Computed values

TaNbC2 in P-3m1 / SevenNet-0 (machine-learned potential) (remark: without LO-TO splitting) / highest optical phonon frequency at Γ 572 cm⁻¹
wurtzite ZnO in P6_3mc, No. 186, +3.6% isotropic strain within the (0001) plane / DFT-PBEsol (remark: without LO-TO splitting) / highest optical phonon frequency at Γ 497 cm⁻¹; vs experiment: ZnO (P63mc): highest zone-centre phonon = 552 cm⁻¹ (the silent B1 mode, at 10 K, by inelastic neutron scattering, on a single crystal)
D022 TiAl3 in I4/mmm / PET-OMat-S (machine-learned potential) (remark: without LO-TO splitting) / highest optical phonon frequency at Γ 340 cm⁻¹
rock salt TaC, +0.8% isotropic strain within the (001) plane / DFT-PBEsol (remark: without LO-TO splitting) / highest optical phonon frequency at Γ 575 cm⁻¹
HgF2 in Fm-3m / DFT-PBEsol (remark: without LO-TO splitting) / highest optical phonon frequency at Γ 239 cm⁻¹
alpha-AlF3 in R-3c / DFT-PBEsol (remark: without LO-TO splitting) / highest optical phonon frequency at Γ 694 cm⁻¹
HfSiC2 in R3m, No. 160, +2.4% isotropic strain within the (0001) plane / DFT-PBEsol (remark: without LO-TO splitting) / highest optical phonon frequency at Γ 765 cm⁻¹
hafnon (HfSiO4) / PET-OMAD-S (machine-learned potential) (remark: without LO-TO splitting) / highest optical phonon frequency at Γ 1001 cm⁻¹; vs experiment: highest zone-centre phonon = 1022 cm⁻¹ (powder, Raman spectroscopy)
wurtzite GaN in P63mc / DFT-PBEsol (remark: without LO-TO splitting) / highest optical phonon frequency at Γ 677 cm⁻¹; vs experiment: highest zone-centre phonon = 692 cm⁻¹ (300 K, inelastic x-ray scattering)
Os in P6_3/mmc, No. 194, under 1.5 GPa pressure / DFT-PBEsol (remark: without LO-TO splitting) / highest optical phonon frequency at Γ 225 cm⁻¹
calcite-type ScBO3, under 3 GPa pressure / DFT-PBEsol (remark: without LO-TO splitting) / highest optical phonon frequency at Γ 1229 cm⁻¹
scheelite-type NaO4I in I41/a / DFT-PBEsol (remark: without LO-TO splitting) / highest optical phonon frequency at Γ 812 cm⁻¹; vs experiment: highest zone-centre phonon = 847.3 cm⁻¹ (powder, 293 K, Raman)
ordered ZnS0.5Te0.5 in P3m1, No. 156 / PET-OMAD-S (machine-learned potential) (remark: without LO-TO splitting) / highest optical phonon frequency at Γ 295 cm⁻¹
WTa2Pt in P4/mmm, No. 123 / EAM (force field) (remark: doubtful: it relaxed to a cell whose proportions differ from the given one's by over 8%; without LO-TO splitting) / highest optical phonon frequency at Γ 172 cm⁻¹
Cr3Si-type V3Au / PET-OMAD-S (machine-learned potential) (remark: without LO-TO splitting) / highest optical phonon frequency at Γ 253 cm⁻¹
ordered Mg0.5Zn0.5O in R-3m, No. 166, +1.6% uniaxial deformation along [1-100], cell otherwise fixed / PET-OMAD-S (machine-learned potential) (remark: without LO-TO splitting) / highest optical phonon frequency at Γ 522 cm⁻¹